DFT-PBE run on Fe4Co [I4/mmm] finished: average DOS within approximately ±0.2 eV of the Fermi level = 1.156 states/eV per atom, spin polarization near the Fermi level = -40.97 %, maximum site-projected spin moment = 2.412 μ_B
AM05 run on LiH [Fm-3m], -2% biaxial strain parallel to (001) finished: mean atomic volume = 7.8 Å³/atom [measured: unstrained LiH (Fm-3m): volume = 8.16 Å³/atom (diffraction)]
DFT-PBEsol run on Ga2PAs [Pmn21], +2% biaxial strain parallel to (001) (remark: without LO-TO splitting) finished: highest-frequency Γ mode without LO–TO splitting = 353 cm⁻¹
DFT-PBE run on CsReSe4 [I41/amd] finished: ρ = 4.300 g cm⁻³, avg. NN distance r_NN = 2.572 Å, lattice parameter along the a axis = 7.027 Å, cell length c = 19.86 Å, average first-shell bond length around the Se site = 2.288 Å
DFT (LDA) run on GeBiSbSe4, two-dimensional (2D) nanosheet, in-plane ε_xx = ε_yy = -1.2% (remark: doubtful) finished: IP = 5.65 eV
DFT-r2SCAN run on SiGe5N8 [I-4], -1% biaxial strain parallel to (001) finished: calculated lowest direct band-gap energy E_dir = 2.614 eV
PBE+D3(BJ) run on Mo3VS4Se4 [P3m1], +0.5% biaxial strain in the (0001) plane finished: strain perpendicular to the (0001) plane = -0.190 %
LAK run on BiO2 [P42/mnm], at 4 GPa finished: average DOS within approximately ±0.2 eV of the Fermi level = 0.350 states/eV per atom
MS2 run on HfTiGe2 [Cmmm] finished: calculated band gap E_g = 0.00 eV
PET-OMAD-S (machine-learned potential) run on Sr2CdAlBi4 [I-4m2] finished: lowest q = 0 optical phonon frequency ν_opt (minus sign if imaginary) = 33.77 cm⁻¹
DFT-PBEsol run on Na4TiP2O9 [Cmme] finished: lattice parameter along the a axis = 7.018 Å, b lattice parameter = 15.55 Å, cell length c = 7.607 Å, ρ = 2.766 g cm⁻³, avg. NN distance r_NN = 1.777 Å, minimum first-shell coordination distance d_min of P = 1.524 Å
DFT-PBEsol run on AgCuO4 [Amm2], at 2.5 GPa finished: mean atomic volume = 10.1 Å³/atom
DFT-r2SCAN run on scheelite-type AgTcO4 [I41/a], uniaxial strain ∥ [001]: +3% finished: electron effective mass m* = 1.32 mₑ
optB88-vdW run on Ca2LaNbO6 [Fm-3m] finished: calculated band gap E_g = 3.00 eV
DFT-PBEsol run on Ru4SiGe3 [R3] (remark: without LO-TO splitting) finished: highest-frequency Γ mode without LO–TO splitting = 410 cm⁻¹
PET-OMAD-S (machine-learned potential) run on BAlSb2 [R3m] finished: compression modulus = 65 GPa
DFT-PBEsol run on Ga3P2Sb [I-4m2] finished: calculated band gap E_g = 0.44 eV [measured: Ga3P2Sb (alloy, F-43m): band gap = 1.65 eV (film)]
DFT-PBEsol run on Ta2NbW2C5 [C2/m] finished: ΔE_f = -0.34 eV atom⁻¹
LDA (VWN) run on Mo [Im-3m], at 5 GPa finished: calculated band gap E_g = 0.00 eV [measured: Mo (Im-3m) at ambient pressure: band gap = 0 eV (a metal, no gap)]
DFT-HSE06 run on HfNb2O6 [C222] finished: calculated band gap E_g = 0.00 eV
MS2 run on Sn4Se5Te3 [Pm] finished: calculated band gap E_g = 0.00 eV
PET-MAD-S 1.6 (machine-learned potential) run on Ta5NbN3 [Cm] (remark: without LO-TO splitting) finished: highest-frequency Γ mode without LO–TO splitting = 590 cm⁻¹
DFT-PBEsol run on TlInS2-III finished: compression modulus = 54 GPa
DFT-PBEsol run on Co2ZrSi2 [I4/mmm], uniaxial strain ∥ [110]: -0.75% finished: calculated band gap E_g = 0.00 eV